DFT results

LaSi (Cmcm) by r2SCAN meta-GGA -> V/N 25.9 A^3/atom [experimental value: LaSi (Pnma): volume 25.16 Å³/atom (diffraction)]